Computed values

[PBEsol+DMFT] Ni2Te (Cmcm, no. 63), using the Ni2Se cell parameters: calculated Eg = 0.00 eV
[evGW0@PBEsol] Ca3MgS4 (Cmmm, no. 65): calculated Eg = 4.46 eV
[LAK] Ag4AlCu3 (I4/mmm, no. 139): calculated Eg = 0.00 eV
[B3PW91] C12H12N2Te2 (P-1, no. 2), under 1.5 GPa: calculated Eg = 2.49 eV
[HSE06] CaIn2Sb (P4/mmm, no. 123), using the CaIn2Bi cell parameters: calculated Eg = 0.00 eV
[HSE06] Al2CuLiS2Se2 (C2, no. 5): calculated Eg = 3.36 eV
[r2SCAN] CCr2 (I4/mcm, no. 140): calculated Eg = 0.00 eV
[r2SCAN] C4Ge3Pb2Si5 (R3m, no. 160), under 1 GPa: calculated Eg = 0.00 eV
[LDA] AsCoCu (P4/nmm, no. 129): calculated Eg = 0.00 eV
[r2SCAN] V3Nb3Ge2Si (P-62m), at 10 GPa: calculated Eg = 0.00 eV
[PBEsol] AlNi3Pd3Pt (C2/c, no. 15): calculated Eg = 0.00 eV
[HSE06] Cu2O5Sr2 (Pbam, no. 55), -2% axial strain in the [001] direction (remark: doubtful): calculated Eg = 0.71 eV
[PBEsol] WVO4 (I41md), +3% uniaxial strain along [100]: calculated Eg = 0.00 eV
[HSE06] Br3KYb (Pm-3m, no. 221), biaxially strained by -0.75% in the (111) plane (remark: 4f levels left out): calculated Eg = 5.08 eV
[r2SCAN] beta-AgGaO2, biaxially strained by -0.5% in the (100) plane: calculated Eg = 0.66 eV [experiment: unstrained AgGaO2 (Pna21): band gap 2.2 eV (powder)]
[r²SCAN+D3(BJ)+SOC] AsP3Si2Zn2 (C2, no. 5): calculated Eg = 1.50 eV
[WC] Br3LiPb (Pm-3m, no. 221): calculated Eg = 1.36 eV
[rev-vdW-DF2] GeGa2Te4 (R-3m): calculated Eg = 0.00 eV
[PBEsol] AgAl8NiPt2 (P2/m, no. 10): calculated Eg = 0.00 eV
[HSE06] O8Si3Te (C2, no. 5): calculated Eg = 5.24 eV
[SCAN] NbGeO4 (Cmmm), +2% biaxial strain in the (001) plane: calculated Eg = 0.00 eV
[HSE06] Ti3SiC (Cmcm): calculated Eg = 0.00 eV
[HISS] GaPd5Zr (P4/mmm, no. 123), +2% axial strain in the [001] direction: calculated Eg = 0.00 eV
[HSE06] thortveitite (Sc2Si2O7) (C2/m), at 2.5 GPa: calculated Eg = 6.44 eV